Experiment gives KTaO3 (Pm-3m) a band gap of 3.5 eV (perovskite, approximate). Within HSEsol, perovskite potassium tantalum oxide is found to have a theoretical widest gap near the Fermi level of 3.480 eV and a theoretical gap between filled and empty levels of 3.480 eV.
Experiment gives MgZn2O3 (alloy, P63mc) a band gap of 3.99 eV (film, optical transmission). Within HSE03, nitrogen on the oxygen site (NO) (next to 3 Mg and 1 Zn) in MgZn₂O₃ (space group P3m1, #156) (8.33% N doping) is found to have a theoretical widest gap near the Fermi level of 1.730 eV, a theoretical gap between filled and empty levels of 0.000 eV, a net spin moment of the cell of 1 μB and a largest spin moment on one atom of 0.566 μB.
Silicon on the boron site (SiB) in AlBP₂ (space group R3m, #160) (substitution level 1/7) was studied in GGA-PBE (remark: doubtful), where its theoretical widest gap near the Fermi level equals 0.460 eV and its theoretical gap between filled and empty levels equals 0.000 eV.
ordered K₀.₂Na₀.₈Cl (space group Immm, #71) was studied in PBE0, where its theoretical widest gap near the Fermi level equals 7.159 eV and its theoretical gap between filled and empty levels equals 7.159 eV.